First-principles data

When hexagonal Fe3C2Ge (P63/mmc) is calculated with PET-OMat-S (machine-learned potential), the bulk modulus is 176 GPa.
When monoclinic Hg2SeTe (P2) is calculated with SevenNet-l3i5 (machine-learned potential), the bulk modulus is 8 GPa.
When α-trimagnesium dibismuthide (P-3m1) is calculated with DFT (PBEsol), the bulk modulus is 39 GPa. In the lab, it shows a bulk modulus of 37 GPa (trigonal CaAl2Si2-type, 300 K, equation of state fit to powder XRD).
When CdZnO2 (P3m1) is calculated with SevenNet-0 (machine-learned potential), the bulk modulus is 107 GPa.
When CaAl2HfO6 (P4/mmm) is calculated with DFT (PBE), the bulk modulus is 197 GPa.
We ran r2SCAN meta-GGA on cubic SrSnO3 (Pm-3m) and found that its bulk modulus is 167 GPa.
We ran r2SCAN meta-GGA on cubic ThPb3 (Pm-3m) and found that its bulk modulus is 64 GPa.
We ran MEAM (force field) on Fe2Mn (P-3m1) (remark: not the ground state) and found that its bulk modulus is 160 GPa.
When orthorhombic Hf2TiRuN4 (Pmmm) is calculated with DFT (PBE), the bulk modulus is 272 GPa.
When antiperovskite Ca3PbO is calculated with DFT (PBEsol), the bulk modulus is 57 GPa.
When rock-salt zirconium(III) nitride (Fm-3m) is calculated with WC, the bulk modulus is 263 GPa. Experiment gives ZrN (Fm-3m) a bulk modulus of 249 GPa (cubic rocksalt).
We ran PET-MAD-S 1.6 (machine-learned potential) on AlN (F-43m) and found that its bulk modulus is 192 GPa. Experimentally, AlN (P63mc) has a bulk modulus of 201 GPa (ceramic, hot pressed, 1% porosity).
We ran SevenNet-0 (machine-learned potential) on monoclinic ScGaO3 (C2/m) and found that its bulk modulus is 138 GPa.
We ran SevenNet-l3i5+D3(BJ) (machine-learned potential) on monoclinic Sc4GeO8 (C2/m) and found that its bulk modulus is 124 GPa.
We ran DFT (PBEsol) on NbN (Fm-3m) and found that its bulk modulus is 327 GPa. As measured, it has a bulk modulus of 319 GPa (on a polycrystal).
When palladium (Pd) is calculated with TPSS, the bulk modulus is 193 GPa. In the lab, it shows a bulk modulus of 195 GPa.
When monoclinic Mg3Zn3Ga4N8 (C2) is calculated with PET-OMat-S (machine-learned potential), the bulk modulus is 92 GPa.
We ran MACE-MPA-0 (machine-learned potential) on CuCo3 (P4/mmm) and found that its bulk modulus is 178 GPa.
We ran DFT (PBEsol) on SnSi4C5 (P3m1) and found that its bulk modulus is 198 GPa.
When cubic barium monoselenide (BaSe) (Fm-3m) (on the lattice of BaTe) is calculated with DFT (PBEsol), the bulk modulus is 17 GPa. In the lab, unstrained BaSe (rock-salt, Fm-3m) shows a bulk modulus of 36 GPa.
When alpha-elemental tantalum is calculated with RPBE, the bulk modulus is 187 GPa. When it is measured, the bulk modulus is 196 GPa (bcc, single crystal, 300 K, adiabatic).
When NbZrO4 (P-4m2) is calculated with DFT (PBEsol), the bulk modulus is 204 GPa.
When B2CS (R3m) is calculated with PET-MAD-S 1.6 (machine-learned potential), the bulk modulus is 174 GPa.
When MgSiN2 (R3m) is calculated with PBE+D3(BJ), the bulk modulus is 161 GPa. Measurements on MgSiN2 (Pna21) find a bulk modulus of 184 GPa (powder).
When MgReN2 (P63/mmc) is calculated with PET-MAD-S 1.6 (machine-learned potential), the bulk modulus is 216 GPa.
When cubic LiMgPtSn (F-43m) is calculated with DFT (PBEsol), the bulk modulus is 98 GPa.
We ran PET-MAD-S 1.6 (machine-learned potential) on monoclinic ScTi4TaGa8 (C2/m) and found that its bulk modulus is 108 GPa.
We ran PET-OMAD-S (machine-learned potential) on RuC2 (Pmmn) and found that its bulk modulus is 271 GPa.
When rhombohedral SnSi9 (R3m) is calculated with DFT (PBE), the bulk modulus is 79 GPa.
When trigonal Cd3MgZn2O6 (P31m) is calculated with DFT (PBEsol), the bulk modulus is 113 GPa.
When trigonal MgZn2S2Se (P3m1) is calculated with SevenNet-0 (machine-learned potential), the bulk modulus is 60 GPa.
When rhombohedral In5P3As2 (R3m) is calculated with GFN1-xTB (tight binding), the bulk modulus is 61 GPa.